Compound; Symmetry; System; Method; Remark; Result; experimental value
CuMnO2; P-1, triclinic; -1% strain applied along the [100] axis; GGA-PBEsol; -; "hole mass (harmonic mean over directions) 1.573 m_e; largest spin moment on one atom 3.466 μB; energy relative to the unstrained cell 0.728 meV/atom; uniaxial stress, positive in tension -1.892 GPa"; unstrained CuMnO2 (triclinic, magnetically ordered, P-1): ordered moment = 3.05 μB (powder, for Mn, earlier neutron diffraction)
Hf2ZrGeO8; Cmmm, orthorhombic; -; r²SCAN+rVV10; -; hole mass (harmonic mean over directions) 2.010 m_e; -
Be2Zn3S3Te2; R3m, rhombohedral; -; r²SCAN; -; hole mass (harmonic mean over directions) 0.320 m_e; -
carbon diselenide; Cmce, orthorhombic; 3 GPa; r²SCAN+D3(BJ); -; hole mass (harmonic mean over directions) 0.462 m_e; -
SnPb2STe2; C2/c, monoclinic; -; r²SCAN; doubtful; hole mass (harmonic mean over directions) 0.099 m_e; -
nitronium nitrate (dinitrogen pentoxide); -; 2 GPa; r²SCAN+D4; doubtful; hole mass (harmonic mean over directions) 2.890 m_e; -
HfZr2SSe5; P3m1, trigonal; -; DFT-LDA; -; hole mass (harmonic mean over directions) 0.244 m_e; -
Sr2Bi2O2S3; C2/m, monoclinic; -; GGA-PBEsol; -; hole mass (harmonic mean over directions) 0.514 m_e; -
zinc metasilicate; R32, rhombohedral; under biaxial strain of -1.5% in the (0001) plane, other dimensions fixed; PBEsol+D3; doubtful; hole mass (harmonic mean over directions) 1.261 m_e; -
Ga5P2As2Sb; C2, monoclinic; -; r²SCAN; -; "hole mass (harmonic mean over directions) 0.173 m_e; shear modulus (Hill average) 48.17 GPa; Young's modulus (Hill average) 118.5 GPa; Poisson's ratio (Hill average) 0.230; Vickers hardness (empirical estimate) 7.274 GPa"; -
MgCuP; P4/nmm; -; MS2; -; hole mass (harmonic mean over directions) 0.191 m_e; -
K2Ca2SbBi; P4mm, tetragonal; -; SCAN+rVV10; -; hole mass (harmonic mean over directions) 2.211 m_e; -
CO2; Pbcn; at 1 GPa; r²SCAN; doubtful; hole mass (harmonic mean over directions) 2.981 m_e; -
Ge2MgSSe2; P-3m1; -; SCAN+rVV10; -; hole mass (harmonic mean over directions) 0.167 m_e; -
C13H10N4Te5; C2, monoclinic; under biaxial strain of +0.75% in the (010) plane; r²SCAN+D3(BJ); -; hole mass (harmonic mean over directions) 1.194 m_e; -
RbNaCdTe2; Cm, monoclinic; -; r²SCAN; doubtful; hole mass (harmonic mean over directions) 0.680 m_e; -